Formula	Symmetry	System	Method	Result	lab value
GaTiTaO6	P42nm, No. 102	-	HSE	calculated least direct gap 3.51 eV; calculated band gap with spin-orbit coupling 3.51 eV	-
Ag2HgGeTe2S2	C2, No. 5	Pd in an interstitial position	r²SCAN+rVV10, against HSE06's band edges	defect's donor level, below the conduction-band bottom 0.82 eV; defect's deepest level, from the nearer band edge 0.04 eV	-
Dy2ScNbO7	Imma, No. 74	-	r²SCAN	volume 12.5 Å³/atom	-
AlAsO4	P3121	-	HSE	calculated band gap 6.28 eV	-
Ca3FeScSi3O12	Ia-3, No. 206	-	r²SCAN+U (on a learned potential's structures, which DFT didn't relax again where its forces were small, with any size correction from that potential's own relaxations)	migration barrier for interstitial Cu along the easiest path 1.098 eV	-
Sc3SbSe2(01-12)	P-3m1, No. 164	-	r²SCAN	surface energy 0.49 J/m2	-
K3SbTe3	P213	-	r²SCAN+rVV10	volume 39.1 Å³/atom	volume = 40.09 Å³/atom (diffraction)
YAu3Zn2	Pnma, No. 62	-	r²SCAN	density 11.44 g/cm³; energy above competing phases 43 meV/atom; cohesive energy 3.42 eV/atom; states at Fermi level 0.46 per eV per atom	-
ZrGeTe	P4/nmm	-	rev-vdW-DF2	density 7.43 g/cm³; energy above competing phases -64 meV/atom; states at Fermi level 0.21 per eV per atom	density = 7.51 g/cm³ (tetragonal, directly measured, not X-ray)
Zr3O	P6322	no spin	r²SCAN	density 6.69 g/cm³; cohesive energy 6.49 eV/atom; states at Fermi level 0.686 per eV per atom	-
VBe8Si7As12P4	P1	-	r²SCAN	density 3.77 g/cm³; energy above competing phases 60 meV/atom; cohesive energy 3.91 eV/atom	-
Rh5Pt4	I4/mmm, No. 139	-	r²SCAN	density 16.48 g/cm³; energy above competing phases 4 meV/atom; cohesive energy 5.55 eV/atom; states at Fermi level 1.63 per eV per atom	-